DFT (PBEsol) predicts that Fe3CoPt2 in #156 (remark: doubtful: the run may have ended in a false, metastable or unconverged electronic or spin state) has a density of 13.75 g/cm³, a nearest-neighbor distance averaged over all atoms of 2.474 Å, a lattice constant a of 2.635 Å, a unit-cell edge length c of 12.39 Å and a ⟨d_NN⟩ (Pt site, 12-fold coordination) of 2.705 Å.

DFT (PBE) gives a sheet of ordered MoS1.5Se0.5 (remark: doubtful) a conduction band minimum below the vacuum level of 3.94 eV.

DFT (PBEsol) gives ordered Sc0.5Al0.5N in #123 an average volume per atom of 9.9 Å³ per atom.

PBE0 predicts that NaMnH3 in Pm-3m (remark: not the ground state) has a largest single-site spin moment (m_max) of 4.207 μ_B.

PET-OMat-S (machine-learned potential) predicts that Sr2TiNbO6 in #123 ((001) in-plane biaxial strain of -3%, no out-of-plane cell relaxation) has a total energy per atom referenced to zero strain of 33.48 meV per atom and an avg. in-plane stress (+ = tension) of -15.03 GPa.

In experiments on TiN (Fm-3m), the volume is 9.49 Å³/atom (diffraction). WC predicts that rock-salt TiN in Fm-3m has an average volume per atom of 9.3 Å³ per atom.

r2SCAN meta-GGA predicts that SnGeSb2Te5 in Cm has an average volume per atom of 33.0 Å³ per atom.

AM05 gives HfCo2 in #227 (ε_biax = -0.5% in the (001) plane) a net magnetization of 0.17 μ_B/atom.

DFT (PBE) predicts that A15 V3Ga in #223 (FM ordering) has a DOS near E_F (about ±0.2 eV) of 1.800 states/eV per atom, a spin polarization near E_F of -5.34 % and a largest single-site spin moment (m_max) of 0.204 μ_B.

DFT (PBE) gives TiZr2N3 in #164 a lattice constant a of 3.178 Å, a unit-cell edge length c of 7.745 Å, a density of 6.674 g/cm³ and a nearest-neighbor distance averaged over all atoms of 2.228 Å.

DFT (PBE) predicts that a sheet of SnGeSe2 (remark: doubtful) has a conduction band minimum below the vacuum level of 3.71 eV.

PET-MAD-S 1.6 (machine-learned potential) predicts that GaIn6As5Sb2 in R3m has a ΔE_f of -0.31 eV/atom.

In the lab, WTe2 (Pmn21) shows a density of 9.43 g/cm³. rVV10 predicts that 2H-WTe2 in P63/mmc has a lattice constant a of 3.597 Å, a unit-cell edge length c of 14.26 Å, a density of 9.126 g/cm³, a nearest-neighbor distance averaged over all atoms of 2.768 Å and a minimum distance from W to any other atom of 2.768 Å.

TPSS predicts that CoPdNi2 in Pmm2 (remark: doubtful: it includes the strain energy of another functional's geometry) has a ΔE_f of 0.09 eV/atom.

DFT (PBEsol) predicts that HfTiN2 in P-6m2 (-3% biaxial strain in the (11-20) plane) (remark: doubtful) has a Fermi-surface average of v_F of 4.482 10⁵ m/s.

rev-vdW-DF2 predicts that Sn2SiC in #187 has an average volume per atom of 25.3 Å³ per atom.

DFT-LDA gives MgZnO2 in P-4m2 (-3% biaxial strain in the (001) plane, other dimensions held) a lowest zone-centre optic mode frequency (negative when imaginary) of 168.2 cm⁻¹, an average high-frequency dielectric constant of 3.630, a direction-averaged n(0) of 1.905 and a linear birefringence (e-ray index minus o-ray index) of -0.029.

PBE+U gives Cr2Sb3Nb3O14 in R-3m a net magnetization of 0.27 μ_B/atom.

DFT (PBE) predicts that a sheet of InS has a lowest zone-centre optic mode frequency (negative when imaginary) of 36.02 cm⁻¹.

PET-OMAD-S (machine-learned potential) predicts that Al4AsP3 in P-43m has a lowest zone-centre optic mode frequency (negative when imaginary) of 107.3 cm⁻¹.

LDA+U gives Sr2MnFeO6 in P4/mmm a DOS near E_F (about ±0.2 eV) of 0.207 states/eV per atom, a spin polarization near E_F of 9.76 % and a largest single-site spin moment (m_max) of 3.622 μ_B.

DFT (PBE) gives Ho2O2Te in #164 a largest single-site spin moment (m_max) of 3.716 μ_B.

HSE06 hybrid DFT gives a sheet of GaInSe3 a conduction band minimum below the vacuum level of 5.83 eV.

DFT (PBEsol) predicts that β-Si3N4 in P63/m (started as P63) (remark: doubtful: it includes the strain energy of another functional's geometry) has a structural energy difference relative to the P31c form of -0.30 meV per atom.